First-principles data

compound	space group	case	method	remark	result	measured
CaNiO3	I4/mcm	(100) surface, 7.6 Å film	DFT (r2SCAN)	-	magnetization M 0.26 Bohr magnetons per atom	-
AgBrH₃N	P2₁/m, monoclinic	-	HSEsol	-	theoretical largest energy gap near the Fermi level 3.518 eV; theoretical E_gap (HOMO-LUMO) 3.518 eV	-
Pt₄S₃Se₅	Pm, monoclinic	-	DFT (r2SCAN)	doubtful: it includes the strain energy of another functional's geometry	E_f -0.44 eV per atom	-
CoPdTiZr	-	film, in (110) orientation,, thickness t ≈ 8 Å (ordered-cell indices), Ni substitution at the outermost Co sites	hybrid DFT (HSE06)	-	D(E) averaged from about 0.2 eV below to about 0.2 eV above EF 0.621 states/eV per atom	-
ScNbRuRh	F-43m	-	DFT-LDA	-	D(E) averaged from about 0.4 eV below to about 0.4 eV above EF 0.821 states/eV per atom	-
Ga₂HfTi₂	P4/mbm, tetragonal	-	WC	-	D(E) averaged from about 0.2 eV below to about 0.2 eV above EF 1.005 states/eV per atom	-
RhTeCl	C2/m	sheet, 2 layers	r2SCAN+D3(BJ)	-	ionization potential 5.56 eV	-
BaCaAs2	P-6m2	Ge substituting for As, 1 in 16	DFT (r2SCAN)	-	energy of substitution 1.72 eV	-
VNi3	Pmmn	(100) surface, 8.1 Å film	DFT (r2SCAN)	-	mean NN distance 2.395 Å; height difference between the highest and lowest nuclei in the film 6.085 Å; shortest interatomic distance 2.360 Å	-
Ir4CuGa3	I4/mmm	(100) surface, 8.5 Å film	hybrid DFT (HSE06)	-	theoretical band gap 0.00 eV	-
Be2SnSiSbAs3	P1	-	DFT-LDA	doubtful: it includes the strain energy of another functional's geometry	mixing energy relative to Be₂SnSiAs₄ and Be₂SnSiSb₄ in the I-4 structure 17.32 meV/atom	-
Nb3W4Mo4	C2/m	(100) surface, 14.3 Å film	DFT (r2SCAN)	-	surface energy γ 3.64 J m⁻²	-
AsBaCu	I4₁md, tetragonal	(100) surface plane, 8.8 Å thick film	DFT (r2SCAN)	-	mean NN distance 2.658 Å; height difference between the highest and lowest nuclei in the film 7.343 Å; shortest interatomic distance 2.256 Å	-
AcBrO	P4/nmm, tetragonal	-	HSE12	-	theoretical band gap 5.92 eV	-
BGeNaO₄	I-4, tetragonal	(100) surface plane, 4.8 Å thick film	DFT (r2SCAN)	-	ionization potential 6.03 eV	-
scheelite-type LuO₄V	I4₁/a, tetragonal	lutetium-site yttrium, substitution level 1/4	SG4	-	energy of substitution -0.34 eV	-
NpOSe	P4/nmm, tetragonal	(100) surface plane, 3.8 Å thick film	SOGGA	-	magnetization M 1.00 Bohr magnetons per atom	-
Cs₂H₄Pt	P4₂/mnm, tetragonal	(100) surface plane, 12.2 Å thick film	vdW-DF3-opt1	-	ionization potential 4.39 eV	-
Al₄As₅Sc₂Se	C2, monoclinic	-	AM05	doubtful: it includes the strain energy of another functional's geometry	mixing energy relative to Sc₆As₅Se and Al₆As₅Se in the C2/m structure 82.33 meV/atom	-
Ti3CrC4	R-3m	Ta substituting for Ti (site 2 of 2), 1 in 12	DFT (PBEsol)	doubtful: the cells may differ in a second way, such as a distortion that only some of them made, so their differences needn't come from the stated change	energy of substitution 0.04 eV	-
Cu₂PdPt	-	film, in (110) orientation,, ~8 Å thick	OFR2	-	D(E) averaged from about 0.2 eV below to about 0.2 eV above EF 1.469 states/eV per atom	-
C₈Hf₇Ti	C2/m, monoclinic	hafnium-site niobium (site 4 of 4), substitution level 1/14	r2SCAN+SOC	-	D(E) averaged from about 0.4 eV below to about 0.4 eV above EF 0.141 states/eV per atom	-
SSc₂Se	R3m, rhombohedral	(11-20) surface plane, 7.3 Å thick film	mTASK	-	D(E) averaged from about 0.2 eV below to about 0.2 eV above EF 0.477 states/eV per atom	-
La2RhAs2	P63/mmc	(10-10) surface, 11.0 Å film	DFT (r2SCAN)	-	WF 3.13 eV	-
Al6PAs3Sb2	Pm	neutral Li interstitial, 24-atom cell, from the pure elements	DFT-LDA	doubtful: it includes the strain energy of another functional's geometry	defect formation energy 0.00 eV	-
Nb₂S	C2/m, monoclinic	sulfur-site nitrogen (site 1 of 2), substitution level 1/12	hybrid DFT (HSE06)	-	D(E) averaged from about 0.4 eV below to about 0.4 eV above EF 0.426 states/eV per atom	-
BaCrP2O7	P-1	-	hybrid DFT (HSE06)	-	a-axis lattice constant 5.363 Å; cell length b 7.464 Å; unit-cell parameter c 7.595 Å; crystallographic density Dx 4.096 g cm⁻³; mean NN distance 1.671 Å; average distance d_avg from Cr to the 4 nearest atoms 2.047 Å	a = 5.382, b = 7.271, c = 7.589 Å (diffraction, on the paper's own axes)
HfTiZn2	P4/mmm	neutral Ti-on-Zn antisite, 32-atom cell	DFT (PBEsol)	doubtful: the moment doesn't fit the electron count, so bands are partly filled on this k-mesh	net μ_spin per cell 1.389 μ_B; maximum site-projected spin moment 0.778 μ_B	-
N₇NbTa₆	Pm, monoclinic	-	DFT (r2SCAN)	-	D(E) averaged from about 0.4 eV below to about 0.4 eV above EF 0.045 states/eV per atom	-
Ge₃SiSn	P1, triclinic	neutral vacancy on the germanium sublattice (next to 4 Sn), 30 atoms per supercell, pure elements as reference	OFR2	doubtful: it includes the strain energy of another functional's geometry	defect formation energy 1.14 eV	-
Rh₃Sc₂Y	P4/mmm, tetragonal	neutral rhodium-on-yttrium antisite defect, 24 atoms per supercell, pure elements as reference	optPBE-vdW	doubtful: it includes the strain energy of another functional's geometry	defect formation energy 1.57 eV	-
KTl	Cmce, orthorhombic	neutral vacancy on the potassium sublattice (next to 4 K and 6 Tl), Tl-rich case, periodic cell with 24 atoms	AM05	doubtful: it includes the strain energy of another functional's geometry	defect formation energy 0.67 eV	-